LiHCl$_2$ [Pmn2$_1$]
functional: r2SCAN
theoretical minimum direct band gap: 6.91 eV

BST50 (BaSrTi$_2$O$_6$) [R3m]
functional: HSE06
theoretical minimum direct band gap: 3.72 eV
observed: BaSrTi2O6 (alloy, Pm-3m): smallest direct gap 3.96 eV (film, optical transmittance)

Cu$_3$In$_3$Se$_4$Br$_4$ [P$\bar{4}$]
functional: HSE06
theoretical minimum direct band gap: 1.45 eV

potassium hexafluoroantimonate(V) (KSbF$_6$) [P4$_2$/mcm]
functional: HSE06
theoretical minimum direct band gap: 7.74 eV

cadmium cyanamide (CdCN$_2$) [I$\bar{4}$m2]
functional: HSE06
theoretical minimum direct band gap: 4.40 eV

spinel Y2CdS4 [Fd-3m]
functional: HSE06
theoretical minimum direct band gap: 2.10 eV

Cs2PtSe2 [Immm]
functional: r2SCAN+rVV10
theoretical minimum direct band gap: 1.76 eV

sodium bisulfide (NaSH) [Imm2]
functional: HSE06
theoretical minimum direct band gap: 4.50 eV